DFT results

- AsSe2 (space group C2/m, monoclinic): r2SCAN+rVV10 atomic volume 25.6 Å3/atom
- NaCdP (space group F-43m, cubic): HSE06 atomic volume 21.7 Å3/atom
- MgAgBi (space group F-43m, cubic): PBEsol atomic volume 24.4 Å3/atom
- chalcopyrite ZnGeN2: r2SCAN atomic volume 11.4 Å3/atom [observed: ZnGeN2 (Pna21): volume 11.40 Å³/atom (diffraction)]